DFT results

ZrTaSi₂ in #123; DFT (LDA); mean atomic volume: 17.3 Å³/atom
Au in Fm-3m; DFT (LDA); mean atomic volume: 16.6 Å³/atom; vs experimental value: volume 16.96 Å³/atom (diffraction)
Sb₂STe₂ in #8, at 3 GPa; r2SCAN+D3(BJ); mean atomic volume: 27.7 Å³/atom
Ge₂SbScTe₅ in #156, +2.4% biaxial strain in the (0001) plane; DFT (LDA); mean atomic volume: 28.6 Å³/atom
L11 PtCu in #166, +1% biaxial strain in the (0001) plane; DFT (PBE); mean atomic volume: 14.2 Å³/atom
PbSi₅C₃Ge₃ in #156, at 8 GPa; rev-vdW-DF2; mean atomic volume: 14.6 Å³/atom
PdAu in R-3m, +2.4% biaxial strain in the (0001) plane; DFT (PBEsol); mean atomic volume: 16.1 Å³/atom
Si₂CGe in #156, +3% biaxial strain in the (0001) plane; PET-OMAD-S (machine-learned potential); mean atomic volume: 16.3 Å³/atom
TiTaC₂ in #166; DFT (PBEsol); mean atomic volume: 10.5 Å³/atom
titanium aluminide (TiAl) in #166; AM05; mean atomic volume: 16.3 Å³/atom
ordered Hf₀.₂₅Zr₀.₅Ti₀.₂₅N in #22; PET-MAD-S 1.6 (machine-learned potential); mean atomic volume: 11.5 Å³/atom
RhCo₂ in #164, +1% biaxial strain in the (0001) plane; SevenNet-l3i5 (machine-learned potential); mean atomic volume: 12.3 Å³/atom
spinel silicon nitride; LAK; mean atomic volume: 8.3 Å³/atom; vs experimental value: Si3N4 (P63/m): volume 10.39 Å³/atom (150 K, diffraction)
ZrTi₂N₃ in #71, -1% uniaxial strain along [010]; PET-MAD-S 1.6 (machine-learned potential); mean atomic volume: 10.4 Å³/atom
SnZr3SSe7 in P3m1; PBE+D3(BJ); mean atomic volume: 24.4 Å³/atom
ZrNbCN in #160; PET-OMat-S (machine-learned potential); mean atomic volume: 11.9 Å³/atom